1. Ga₂Li₂SiGe [#115]: DFT (r2SCAN) volume per atom 17.2 Å³/atom
2. Cu₂Co [#139]: PET-OMat-S (machine-learned potential) volume per atom 11.5 Å³/atom
3. AlScN₂ [#166]: PET-MAD-S 1.6 (machine-learned potential) volume per atom 9.7 Å³/atom
4. ZnPd₃ [#194]: DFT-LDA volume per atom 13.8 Å³/atom
5. ZnMg₄CdSe₆ [#156]: r2SCAN+D4 volume per atom 25.9 Å³/atom
6. ellisite (Tl3AsS3) [R3m]: DFT (r2SCAN) volume per atom 27.6 Å³/atom; vs experiment: volume = 26.41 Å³/atom (diffraction)
7. MoCrW₂O₁₂ [#8]: rVV10 volume per atom 12.7 Å³/atom
8. W6Ta [P-1]: DFT (PBEsol) volume per atom 15.9 Å³/atom
9. Ti₅NiBPb₂ [#38]: MACE-MPA-0 (machine-learned potential) volume per atom 16.7 Å³/atom
10. 1T-hafnium disulphide: optB88-vdW volume per atom 22.4 Å³/atom
11. rock-salt LuS [Fm-3m]: rev-vdW-DF2 volume per atom 19.0 Å³/atom; vs experiment: volume = 18.82 Å³/atom (diffraction)
12. SnCl4 [P2/c]: SevenNet-0+D3(BJ) (machine-learned potential) volume per atom 26.9 Å³/atom
13. Cs3OI [P63/mmc]: DFT-LDA volume per atom 35.6 Å³/atom
14. chalcopyrite magnesium germanium arsenide: DFT (r2SCAN) volume per atom 24.6 Å³/atom
15. WNbTa₂O₈ [#47]: DFT (r2SCAN) volume per atom 11.6 Å³/atom
16. MgZr2TiBi2 [Immm]: PET-MAD-S 1.6 (machine-learned potential) volume per atom 22.8 Å³/atom